- tetragonal Cu2GaAlSe4 [I-42m], point defect Cd_Al, 1 in 5: DFT-HSE06 calculated widest gap near the Fermi level 1.346 eV, calculated gap between filled and empty levels 0.000 eV [experiment: undoped CuAl0.5Ga0.5Se2 (alloy): band gap 2.21 eV (single crystal, 10 K, from A exciton series, wavelength-modulated reflectivity)]
- rhombohedral CoB2SnO6 [R-3], point defect F_O, 1 in 18: r²SCAN0 (remark: doubtful) calculated widest gap near the Fermi level 2.164 eV
- triclinic Pb7SeTe6 [P-1], point defect V_Pb^{0} (site 1 of 4), 28-atom cell: TPSS calculated widest gap near the Fermi level 0.956 eV, calculated gap between filled and empty levels 0.000 eV
- AuCoF6, point defect V_F^{0} (site 2 of 3) in a sheet, 32-atom cell: HSEsol calculated widest gap near the Fermi level 2.065 eV, net spin moment of the cell 15 μB, largest spin moment on one atom 3.129 μB
- scrutinyite-type SnO2: DD-RSH-CAM calculated widest gap near the Fermi level 4.484 eV, calculated gap between filled and empty levels 4.484 eV [experiment: SnO2 (Pbcn): band gap 3.74 eV (film, optical transmission)]
- monoclinic SnGe2SiO8 [P2/m]: WC calculated widest gap near the Fermi level 1.628 eV, calculated gap between filled and empty levels 1.628 eV
- trigonal BeCdSSe [P3m1]: DD-RSH-CAM calculated widest gap near the Fermi level 2.452 eV, calculated gap between filled and empty levels 2.452 eV
- monoclinic ScVO4 [C2/c], point defect Bi_V, 1 in 4: DFT-HSE06 calculated widest gap near the Fermi level 3.576 eV, calculated gap between filled and empty levels 3.576 eV [experiment: undoped ScVO4 (I41/amd): optical gap 3.49 eV (77 K, lowest band of the luminescence excitation spectrum)]